Calculated properties

Within r²SCAN, Co (Fm-3m) is found to have a density of states N(E) averaged over approximately EF ± 0.2 eV of 0.646 states/eV per atom, a Fermi velocity averaged over the Fermi surface of 5.391 10⁵ m/s, a spin polarisation near the Fermi level of -60.79 % and a largest atomic spin magnetic moment of 1.879 μB. Measurements on Co (cubic close-packed (fcc), nanocrystalline, Fm-3m) find an ordered moment of 1.8 μB (film, 21.6 nm, for Co, 300 K, SQUID magnetometry). CoNi2B3 (Amm2) was studied in PET-OMat-S (machine-learned potential) (remark: without LO-TO splitting), where its highest-frequency Γ mode without LO–TO splitting equals 750 cm-1.